Simulation summary

GGA-PBEsol gives Ca2Rh2SnSiN2 [P21/m] a cell volume per atom of 17.2 A^3/atom. As measured, AuNb3 (Pm-3n) has a volume of 17.73 Å³/atom (diffraction). r²SCAN predicts that A15 AuNb3 has a cell volume per atom of 17.7 A^3/atom. GGA-PBEsol predicts that MoSi2V2 [P4/mbm] has a cell volume per atom of 13.2 A^3/atom. SevenNet-0+D3(BJ) (machine-learned potential) predicts that FNb2O7Sb [Cmmm] has a cell volume per atom of 12.4 A^3/atom. GGA-PBEsol predicts that Au2Ni [C2/m] has a cell volume per atom of 14.8 A^3/atom. r²SCAN gives TiRu3P2 [Pmc21] a cell volume per atom of 13.4 A^3/atom. DFT-LDA predicts that PtNiS4 [P-1] has a cell volume per atom of 15.3 A^3/atom. GFN1-xTB (tight binding) predicts that Nb8Pt [Fmmm] has a cell volume per atom of 18.4 A^3/atom. GGA-PBEsol gives Cr3Pd [Pm-3n] a cell volume per atom of 12.1 A^3/atom. r2SCAN+D3(BJ) predicts that CuNb2Se6 [C2/m] has a cell volume per atom of 21.9 A^3/atom. GGA-PBEsol predicts that Cu3NiSe3Te [R3m] has a cell volume per atom of 19.8 A^3/atom. HSE predicts that KNaPdS2 [Cmc2_1] has a cell volume per atom of 22.5 A^3/atom. GGA-PBEsol predicts that RhCuAl [Fmmm] has a cell volume per atom of 15.6 A^3/atom. r²SCAN predicts that AuMg4O5 [I4/m] has a cell volume per atom of 10.2 A^3/atom. GGA-PBEsol predicts that Al3CoRh2 [P4/mmm] has a cell volume per atom of 12.5 A^3/atom. r2SCAN+rVV10 gives GaAlBAs3 [Cm] a cell volume per atom of 19.4 A^3/atom.